Q: What does r²SCAN give for orthorhombic MoZr₂TiN₄ (Cmmm)?
A: The formation energy is -1.50 eV atom⁻¹.

Task: estimate the LDA result for orthorhombic BaSi₂.
Answer: calculated minimum direct band gap 0.862 eV
In experiments on BaSi2 (Pnma), the smallest direct gap is 1.39 eV (film, 500 nm, 295 K, direct absorption edge from photocurrent spectrum).

Q: What does r²SCAN give for orthorhombic HfGaZn (Imma)?
A: The V/N is 16.3 Å³/atom.

Task: estimate the mBEEF result for hexagonal Nb₄VC₂N₃ (P6̄m2).
Answer: density of states N(E) averaged over approximately E_F ± 0.2 eV 0.479 states/eV per atom